C20H8NiS12 (P-1): calculated and measured properties

Volume. Calculations give 13.89 Å³/atom with r2SCAN+rVV10. Experiment gives 14.08 Å³/atom (diffraction).